First-principles data

1. Al2SeS (space group R3m), sheet, 1 layer: PBEsol+D3 (remark: doubtful) electron affinity 4.0 eV
2. (0001)-oriented D019 NbCo3 surface, 6.2 Å thick film: PBE mean distance to the nearest neighbour 2.491 Å, distance between the film's outermost nuclei 4.064 Å, shortest distance between two atoms 2.443 Å
3. orthorhombic perovskite CaMnO3: optB88-vdW (remark: not the ground state) largest spin moment on one atom 2.675 μB; vs observed: ordered moment 2.6 μB (for Mn)
4. β-V2O5, sheet, 1 monolayer: PET-OMAD-S+D3(BJ) (machine-learned potential) cleavage energy 0.5 J/m²
5. monoclinic YNbO4 (space group P21, #4): PBE theoretical band gap 2.6 eV; vs observed: YNbO4 (C2/c): band gap 4.1 eV
6. (11-20)-oriented rhombohedral Zr2RuFeSe2 surface (space group R3m, #160), 4.2 Å thick film: PBE (remark: doubtful) ionization energy 3.4 eV
7. orthorhombic Hf3Zr3Si2O16 (space group F222, #22): r²SCAN volume 10 Å³ per atom
8. Sn2Si7Ge (space group Cm): r²SCAN formation energy 0.1 eV per atom
9. hexagonal Pd2As (space group P-62m, #189): r²SCAN lattice constant a 6.683 Å, lattice constant c 3.645 Å; vs observed: a = 6.65, c = 3.57 Å (C22, quenched)
10. Nb4CN4 (space group I4/m): LDA (remark: doubtful: it includes the strain energy of another functional's geometry) energy of mixing from Nb4N5 and Nb4C5 in the I4/m structure 7.615 meV/atom
11. Pt3SSe2Te3 (space group P3m1), sheet, 2 layers: LDA (remark: doubtful) work function 5.3 eV
12. monoclinic HfVSe2Te2 (space group Pm, #6): PBE+D3(BJ) magnetic moment 0.2 μB per atom
13. tetragonal Fe4Ni (space group I4/mmm, #139): PET-OMat-S (machine-learned potential) (remark: without LO-TO splitting) highest zone-center phonon 280 cm⁻¹
14. (001)-oriented tetragonal NaBH4 surface (space group P42/nmc, #137), 5.8 Å thick film: LDA (remark: doubtful: it includes the strain energy of another functional's geometry) surface energy 0.3 J/m²
15. (11-20)-oriented rhombohedral InVC2 surface (space group R3m, #160), 10.2 Å thick film: HSEsol theoretical smallest direct gap 1.111 eV
16. trigonal In2AlSb3 (space group P3m1, #156), neutral missing antimony atom (next to 1 Al and 3 In), pure-element reservoirs, 24-atom supercell: r²SCAN formation energy 2.6 eV
17. Ge3Si3N8 (space group P-6), Ga substituting for Ge, 1 in 6: PBEsol substitution energy 0.9 eV
18. trigonal Te (space group P3121), (0001) surface, 8.0 Å film: HSE06 work function 5.2 eV; vs observed: Te (P3121): work function 4.8 eV (approximate value)
19. (010)-oriented monoclinic HfZrO4 surface (space group P21/m, #11), 7.2 Å thick film: PBE0@PBE theoretical band gap 6.3 eV
20. rhombohedral BiSbSe3 (space group R3m, #160), neutral missing antimony atom, pure-element reservoirs, 35-atom supercell: SevenNet-0+D3(BJ) (machine-learned potential) formation energy 1.3 eV
21. rhombohedral CuZnSe2 (space group R3m, #160), neutral selenium-on-copper antisite, pure-element reservoirs, 28-atom supercell: PBEsol formation energy 0.9 eV
22. orthorhombic Y2TaNbO8 (space group C222, #21): PBE (remark: doubtful: the cell and its end members may not have kept one structure) energy of mixing from YNbO4 and YTaO4 in the I-4m2 structure 0.304 meV/atom
23. monoclinic Ti3IrSi4 (space group Pm, #6), zinc substituting for silicon (site 1 of 4), 1 out of 16: r²SCAN density of states within about 0.4 eV of the Fermi level 0.493 states/eV per atom
24. MgZnSn4O10 (space group Amm2), Ga substituting for Sn (site 1 of 2), 1 in 12: PBE (remark: doubtful) net spin moment of the cell 1 μB
25. (010)-oriented monoclinic Cd3ZnSe4 surface (space group Cm, #8), 10.5 Å thick film: PBEsol surface energy 0.3 J/m²
26. rhombohedral InGaSSe (space group R3m, #160), sheet, 1 monolayer: PET-OMat-S+D3(BJ) (machine-learned potential) cleavage energy 0.3 J/m²
27. (001)-oriented monoclinic GeSiO4 surface (space group P21/c, #14), 7.1 Å thick film: PBE electron affinity 4.2 eV
28. TaWN2 (space group P-6m2), (11-20) surface, 8.7 Å film: PBE mean distance to the nearest neighbour 2.129 Å, distance between the film's outermost nuclei 7.188 Å, shortest distance between two atoms 2.041 Å
29. (110)-oriented cubic CoMn surface (space group Pm-3m, #221), 7.9 Å thick film: MEAM (force field) surface energy 1.7 J/m²
30. Au5Ag, (110) film, about 8 Å thick ({210} on the underlying cubic axes), with Pt for the outermost Au: r²SCAN work function 5.2 eV
31. trigonal InGaSe2 (space group P-3m1, #164), neutral interstitial hydrogen, 32 atoms per supercell: LDA (remark: doubtful) net spin moment of the cell 0.001 μB, largest spin moment on one atom 0.000 μB
32. (100)-oriented monoclinic Sc3In2N5 surface (space group C2/m, #12), 4.6 Å thick film: PBEsol mean distance to the nearest neighbour 2.120 Å, distance between the film's outermost nuclei 3.505 Å, shortest distance between two atoms 2.036 Å